r2SCAN+U with independent particles and r2SCAN+U's gap, where absorption reaches 1 per μm run on Mg2MnWO6 [R3] (remark: by direct transitions alone, 0.06 eV above the indirect gap) finished: photon energy at which absorption reaches 1 per μm = 2.49 eV
r²SCAN run on Nb2Se3 [P21/m] finished: spin polarisation of the current, negative for the minority spin = 0.00 %, lowest plasma frequency of any direction = 1.21 eV, highest plasma frequency of any direction = 2.30 eV, resistivity times mean free path = 47.2 10⁻¹⁶ Ω m², resistivity times mean free path, along the best axis = 29.9 10⁻¹⁶ Ω m², resistivity times mean free path, along the worst axis = 72.7 10⁻¹⁶ Ω m²
GGA-PBEsol run on TiW3P4 [Pm] finished: bulk modulus = 202 GPa
r2SCAN, at 300 K with vibrations run on CaAl2Si6O16 [P1] finished: volume at 300 K with vibrations by r2SCAN = 14.26 Å³ per atom
r2SCAN+U run on Y2NiMnO6 [P21/c] finished: bulk modulus = 194 GPa
Boltzmann equation in r2SCAN, with Al's mass set to 142.4 run on Sr3Al3N5 [P-1], temperature: 300, mass of: Al, mass: 142.4 finished: mean lattice thermal conductivity at 300 K by the Boltzmann equation in r2SCAN, with one element's mass changed = 5.67 W/(m K), lattice thermal conductivity in its best direction at 300 K by the Boltzmann equation in r2SCAN, with one element's mass changed = 6.77 W/(m K), lattice thermal conductivity in its worst direction at 300 K by the Boltzmann equation in r2SCAN, with one element's mass changed = 4.99 W/(m K), ratio of the best direction's lattice thermal conductivity to the worst's at 300 K by the Boltzmann equation in r2SCAN, with one element's mass changed = 1.36, mean lattice thermal conductivity with one isotope of each element at 300 K by the Boltzmann equation in r2SCAN, with one element's mass changed = 5.68 W/(m K), mean width of the phonons, as a share of their frequency, at 300 K by the Boltzmann equation in r2SCAN, with one element's mass changed = 1.33 %
r²SCAN run on Hf2Ti3N4 [P-3m1] finished: net magnetic moment = 0.0 μB per atom
r²SCAN run on GaAlTe3 [Cc] finished: density = 4.93 g/cm³, energy above competing phases = 7 meV/atom, cohesive energy = 3.12 eV/atom
r2SCAN+rVV10 run on ordered BeSe0.75S0.25 [P-4m2] finished: bulk modulus = 85 GPa
r²SCAN run on SrZn5 [P6/mmm] finished: volume = 18 Å³ per atom [measured: SrZn5 (Pnma): volume 19.59 Å³/atom (diffraction)]
r2SCAN+rVV10 run on ordered ZrSe1.5S0.5 [Pm] finished: shear modulus = 24 GPa, Young's modulus = 58 GPa
r2SCAN+rVV10 run on SeF6 [R-3] finished: density = 3.57 g/cm³, energy above competing phases = -464 meV/atom, cohesive energy = 2.95 eV/atom
r2SCAN+rVV10 run on AgZnInTe3 [I-42d] finished: volume = 32 Å³ per atom
Boltzmann equation in r2SCAN run on CuInTeS [I212121] finished: share of the lattice thermal conductivity that is tunnelling between modes at 300 K by the Boltzmann equation in r2SCAN = 1.58 %, ratio of the best direction's lattice thermal conductivity to the worst's at 300 K by the Boltzmann equation in r2SCAN = 1.27, lattice thermal conductivity in r2SCAN at 300 K in the worst direction = 4.52 W/(m K), mean width of the phonons, as a share of their frequency, at 300 K by the Boltzmann equation in r2SCAN = 2.28 %, mean lattice thermal conductivity at 300 K by the Boltzmann equation in r2SCAN = 5.24 W/(m K)
a fit to the RPA's screening (on r2SCAN's bands) run on Ga5P3Se3 [Cc] finished: inverse range of the screening = 1.22 Å⁻¹
evGW0 from r2SCAN run on Mg2ZnS3 [Cc] finished: least direct gap by evGW0 = 5.10 eV